According to RPBE, bct tin (I4/mmm) has a density of states within about 0.2 eV of the Fermi level of 0.548 states/eV per atom, a mean Fermi velocity of 14.81 10⁵ m/s, a shear modulus (Hill average) of 4.59 GPa, a Young's modulus (Hill average) of 13.19 GPa, an elastic constant C11 of 45.73 GPa and an elastic constant C12 of 32.66 GPa. When Sn (I41/amd) is measured, the Young's modulus is 50 GPa. When Sn (β (tetragonal), I41/amd) is measured, the shear modulus is 20.6 GPa. At the PBEsol+SOC level, Heusler ZrCu2Al shows a density of states within about 0.2 eV of the Fermi level of 0.313 states/eV per atom and a mean Fermi velocity of 7.171 10⁵ m/s.